With HSE06, we obtain for the neutral Zr vacancy in Rh₆VZr (P4/mmm) (32-atom host supercell, chemical potentials taken from the elemental phases) (remark: doubtful: it includes the strain energy of another functional's geometry) a ΔE_f of 6.3 eV.
With r2SCAN+rVV10, we obtain for BaMnCoP2 (I-4m2) a V/N of 18 Å³ per atom.
With r2SCAN, we obtain for MnPd₆V₂ (C2/m) a minimum interatomic distance of 2.596 Å.
Calculations on a substitutional Ta impurity at the Nb site in C₅NbSi₃W (P3m1) (1 of 4 replaced) with BLYP yield a density of states within about 0.4 eV of the Fermi energy of 0.303 states/eV per atom.
Calculations on AgGaSc₂ (P4/mmm) with r2SCAN yield a density of states within about 0.2 eV of the Fermi energy of 0.608 states/eV per atom and an average electron speed at the Fermi level of 3.907 10⁵ m/s.
With PBEsol, we obtain for O₁₂V₅ (P1) a calculated occupied-unoccupied gap of 0.118 eV.
Calculations on Ag₂BaMg₆ (P4/mmm) with r2SCAN-L yield a density of states within about 0.4 eV of the Fermi energy of 0.487 states/eV per atom.
With PBEsol, we obtain for the (001) face of lutetium orthovanadate (LuVO₄) (P2/c) (slab thickness = 5.1 Å) a calculated minimum vertical band gap of 2.972 eV. Measurements on bulk LuVO4 (I41/amd) find a band gap of 3.87 eV (luminescence excitation spectra).
Calculations on neutral Rh on the Sn site in RhSn₄ (C2/m) (cell size N_atoms = 30) with BEEF-vdW yield a density of states within about 0.4 eV of the Fermi energy of 0.460 states/eV per atom.
With LDA, we obtain for the neutral Ga vacancy (site 2 of 3) in As₃Ga₂In (Pmm2) (24-atom host supercell, chemical potentials taken from the elemental phases) (remark: doubtful: it includes the strain energy of another functional's geometry) a ΔE_f of 3.2 eV.
With r2SCAN+D3(BJ)-ATM, we obtain for GeInZr₄ (P4/mcc) a density of states within about 0.4 eV of the Fermi energy of 0.827 states/eV per atom.
With r2SCAN, we obtain for a substitutional vanadium impurity at the Nb site in C₂HfNb₂ (C2/m) (1 of 14 replaced) a unit cell dimension a of 5.406 Å, a b-axis length of 9.852 Å, a cell length c of 3.218 Å, an average nearest-neighbor distance at the 4-coordinate dopant site of 2.085 Å and an atomic volume change ΔΩ/Ω_0 of -0.889 %.